Computed values

With r2SCAN, we obtain for ε-InNi [P6/mmm] a computed energy gap of 0.0 eV.
Calculations on ilmenite NaSbO$_3$ with r2SCAN yield a computed energy gap of 3.6 eV. Experiment gives it a band gap of 3.6 eV (ilmenite).
Calculations on Re2Pd2Ag [P-3m1] with r2SCAN yield a computed energy gap of 0.0 eV.
Calculations on NaLaFeH6 [F-43m] with HSE06 yield a computed energy gap of 3.8 eV.
Calculations on Hg2PtCl7 [P-1] with HSE06 yield a computed energy gap of 2.3 eV.
Calculations on K2SrTa2O7 [I4/mmm] with r2SCAN yield a computed energy gap of 2.6 eV. As measured, it has an optical gap of 3.8 eV (roughly, at an unstated temperature, by diffuse reflectance, on a powder).
With HSE06, we obtain for B3 BeSe a computed energy gap of 3.5 eV. Experimentally, it has a band gap of 4.0 eV.
Calculations on BaSbO3 [Fm-3m] with HSE06 yield a computed energy gap of 1.4 eV. Experiment gives it a smallest direct gap of 2.54 eV (breathing-distorted cubic perovskite, powder, 300 K, diffuse reflectance spectroscopy).
Calculations on ScSeI [Pmmn] with rev-vdW-DF2 yield a computed energy gap of 1.2 eV.
With HSE06, we obtain for Re$_3$TeSe$_4$ [P$\bar{1}$] a computed energy gap of 0.5 eV.
Calculations on Th$_3$Ir$_3$PbSn$_2$ intermetallic [Amm2] with PBEsol yield a computed energy gap of 0.0 eV.
Calculations on CaHF [P4$_2$/mmc] with HSE06 yield a computed energy gap of 5.0 eV.
With GW (G₀W₀@r2SCAN), we obtain for CdLi$_2$SiS$_4$ [I$\bar{4}$2m] a computed energy gap of 4.5 eV. When CdLi2SiS4 (orthorhombic, Pmn21) is measured, the band gap is 3.76 eV.
With r2SCAN, we obtain for CaPtCd [Pnma] a computed energy gap of 0.0 eV.
Calculations on LiMgPd intermetallic [Cmmm] (no spin) with r2SCAN yield a computed energy gap of 0.0 eV.
With HSE06, we obtain for Ti2Ta2Hg2C3 [P-3m1] a computed energy gap of 0.0 eV.
With r2SCAN, we obtain for Rb2BeTiO4 [F-43m] a computed energy gap of 4.6 eV.
Calculations on the mercury indium sulfide HgIn$_2$S$_4$ [P2$_1$/m] with HSE06 yield a computed energy gap of 1.5 eV. When HgIn2S4 (spinel, Fd-3m) is measured, the band gap is 2.0 eV (300 K, direct, optical).
Calculations on SmPt2B2C [I4mm] with r2SCAN (remark: 4f levels left out) yield a computed energy gap of 0.0 eV.
With DD-r2SCANH with spin-orbit coupling, we obtain for Cs$_2$GeI$_4$ [I4/mmm] a computed energy gap of 1.4 eV.
With HSE06, we obtain for the calcium magnesium beryllium arsenide CaMgBe$_4$As$_4$ [P$\bar{3}$m1] a computed energy gap of 1.2 eV.
Calculations on TiW3 [Immm] with r2SCAN yield a computed energy gap of 0.0 eV.
With HSE06, we obtain for the lithium strontium copper selenide LiSr$_2$Cu$_3$Se$_4$ [Pmn2$_1$] a computed energy gap of 2.1 eV.
With TASK, we obtain for ordered Sc$_{0.5}$Al$_{0.5}$N [R$\bar{3}$m] a computed energy gap of 1.6 eV.